First-principles data

Sr2PbO4 (Pbam) was studied in r2SCAN, where its volume equals 15.7 Å³/atom. Experiment gives it a volume of 15.47 Å³/atom (diffraction).
The He interstitial (He_{i}) in Mg2Rh (I4/mmm) was studied in r2SCAN, where its binding energy of one added He atom equals -2.14 eV and its volume that one added He atom takes up equals 14.5 Å³.